Simulation summary

SevenNet-0 (machine-learned potential) predicts that ordered Sc<sub>0.5</sub>Ga<sub>0.5</sub>BN<sub>2</sub> in P-42m (under uniaxial strain of +1.6% in the [110] direction) has an energy relative to the unstrained cell of 2.187 meV/atom and a uniaxial stress, positive in tension of 4.755 GPa. PBE predicts that W3AlMo2N6 in Cm has a volume of 10.0 Å³ per atom. PBE predicts that CdHgBe2Se4 in P3m1 has a volume of 23.3 Å³ per atom. PBEsol gives Nb3MoCrN5 in P3m1 (at 6 GPa) a volume of 9.8 Å³ per atom. LDA predicts that barium bismuth oxide (Ba<sub>4</sub>Bi<sub>2</sub>O) in I4/mmm has a theoretical smallest direct gap of 0.646 eV. PET-OMat-S (machine-learned potential) predicts that CoPt<sub>3</sub>Ni<sub>2</sub>Cu<sub>6</sub> intermetallic in Pmm2 has a shear modulus (Hill average) of 66.49 GPa and a Young's modulus (Hill average) of 176.8 GPa. LDA gives antifluorite Na<sub>2</sub>Se (under uniaxial strain of +1% in the [001] direction) a theoretical band gap of 2.10 eV. PET-OMat-S (machine-learned potential) gives aluminum cobalt nitride (Al<sub>3</sub>CoN) in R3m a volume of 13.0 Å³ per atom. HSE06@PBE predicts that Sr2PbSnF8 in P4mm has a theoretical band gap of 4.40 eV. r2SCAN predicts that Pd<sub>3</sub>Ag<sub>2</sub>CuSn<sub>2</sub> intermetallic in Pmm2 has a theoretical band gap of 0.00 eV. PET-OMat-S (machine-learned potential) predicts that K<sub>2</sub>SBr<sub>3</sub>I<sub>3</sub> in R3m (remark: without LO-TO splitting) has a highest zone-center phonon of 271 cm⁻¹. PBE predicts that an atomically thin sheet of GaSbSe<sub>2</sub>Te (biaxially strained in plane by +1.5%) (remark: doubtful) has an ionization energy of 5.45 eV. LDA+U predicts that pyrochlore In<sub>2</sub>Mn<sub>2</sub>O<sub>7</sub> ((001)-layered antiferromagnetic order) has a volume of 10.3 Å³ per atom. PBEsol gives V6GaGe in Pm-3 (+2% biaxial strain in the (001) plane, other dimensions held) a magnetic moment of 0.00 μB per atom. PBE+D3(BJ) gives MoSSe in P-6m2 (+1% (0001) biaxial strain) a strain normal to the (0001) plane of -0.360 %. PBE gives Ru<sub>2</sub>FeSn intermetallic in Fm-3m a bulk modulus of 194 GPa. PBE predicts that ruthenium silicide (RuSi<sub>2</sub>) in P6/mmm has a volume of 13.5 Å³ per atom. r2SCAN gives rutile NbO<sub>2</sub> a volume of 11.8 Å³ per atom. As measured, NbO2 (I41/a) has a volume of 11.68 Å³/atom (diffraction). LDA+U predicts that cubic CaMnO<sub>3</sub> (at 7.5 gigapascals) has a magnetic moment of 0.00 μB per atom. GFN1-xTB (tight binding) gives Sn4Ge3C in P-43m (-1.2% uniaxial strain along [111]) (remark: doubtful: the cells may differ in a second way, such as a distortion that only some of them made, so their differences needn't come from the stated change) an energy relative to the unstrained cell of -24.35 meV/atom and a uniaxial stress, positive in tension of -0.049 GPa. MACE-MPA-0 (machine-learned potential) gives ordered Sn<sub>0.125</sub>Si<sub>0.875</sub> in P2<sub>1</sub>/m (under uniaxial strain of -1.6% in the [001] direction) an energy relative to the unstrained cell of 2.222 meV/atom and a uniaxial stress, positive in tension of -2.014 GPa. PBE gives W an elastic constant C44 of 145.7 GPa, a Poisson's ratio (Hill average) of 0.289, a longitudinal speed of sound in a polycrystal of 5.163 km/s, a transverse speed of sound in a polycrystal of 2.813 km/s and an elastic Debye temperature of 369.9 K. In experiments on W (Im-3m), the C44 is 152.7 GPa (single crystal, 293 K, ultrasonic), the Poisson's ratio is 0.28 (polycrystal, 295 K), the longitudinal speed of sound is 5200 m/s (typical value), the transverse speed of sound is 2.89 km/s (ultrasonic) and the Debye temperature is 315 K (bcc, calorimetric). PBE+D3(BJ) gives Si2CN4 in Aea2 (+3.6% biaxial strain in the (001) plane) a volume of 13.9 Å³ per atom. SevenNet-0+D3(BJ) (machine-learned potential) gives BiSbS<sub>2</sub>I<sub>2</sub> in Pmn2<sub>1</sub> a bulk modulus of 22 GPa. PBEsol predicts that hcp Ta in P63/mmc has a volume of 18.1 Å³ per atom. Measurements on Ta (P-421m) find a volume of 18.34 Å³/atom (diffraction). PET-MAD-S 1.6+D3(BJ) (machine-learned potential) predicts that hexagonal CdTe has a volume of 34.6 Å³ per atom. Experimentally, CdTe (F-43m) has a volume of 34.01 Å³/atom (diffraction). CHGNet 0.3.0 (machine-learned potential) predicts that indium bismuth iron oxide (InBiFe<sub>2</sub>O<sub>6</sub>) in R3 has an elastic constant C44 of 40.04 GPa, a Poisson's ratio (Hill average) of 0.307, a longitudinal speed of sound in a polycrystal of 4.615 km/s, a transverse speed of sound in a polycrystal of 2.434 km/s and an elastic Debye temperature of 351.0 K. r2SCAN+rVV10 predicts that brucite-type H<sub>2</sub>NiO<sub>2</sub> (at 1 gigapascals) (remark: without LO-TO splitting) has a highest zone-center phonon of 3751 cm⁻¹. Experimentally, H2NiO2 (P-3m1) at ambient pressure has a highest zone-centre phonon of 3634 cm⁻¹ (powder, FTIR spectroscopy). PBE predicts that TiTaAl<sub>2</sub> intermetallic in P3m1 (+1.2% (0001) biaxial strain) has a lattice constant a of 2.976 Å, a lattice constant c of 27.33 Å, a density of 6.723 g/cm³, a mean distance to the nearest neighbour of 2.836 Å, a shortest distance from Al to its first shell of neighbours of 2.806 Å and a longest distance from Al to its first shell of neighbours of 2.976 Å. PBE predicts that Rb<sub>2</sub>Na<sub>2</sub>PBr in P4mm has a density of 2.672 g/cm³, a mean distance to the nearest neighbour of 3.113 Å, a lattice constant a of 5.081 Å, a lattice constant c of 7.892 Å and a mean distance from the Rb site to its first shell of neighbours of 3.857 Å. PBEsol gives ordered Hg<sub>0.5</sub>Zn<sub>0.5</sub>S in P6<sub>3</sub>mc a volume of 22.1 Å³ per atom. PBE gives Ni3HgC in Pm-3m (remark: without LO-TO splitting) a highest zone-center phonon of 481 cm⁻¹.